| Formula | Space group | System | experiment | Functional | Remark | Result |
|---|---|---|---|---|---|---|
| Ag2IF·H2O | P21, no. 4 | free holes | - | HSE06 with spin–orbit coupling | - | Seebeck coefficient at 900 K (doping 1e+18 per cm³) 663 μV/K; Seebeck coefficient at 900 K (doping 1e+19 per cm³) 465 μV/K; Seebeck coefficient at 900 K (doping 1e+20 per cm³) 270 μV/K; Seebeck coefficient at 900 K (doping 1e+21 per cm³) 96 μV/K |
| orthorhombic CrVO4 | Cmcm, no. 63 | - | highest zone-centre phonon 930 cm⁻¹ (powder, Raman spectroscopy) | r²SCAN+U | without LO-TO splitting | top optical phonon 943 cm⁻¹ |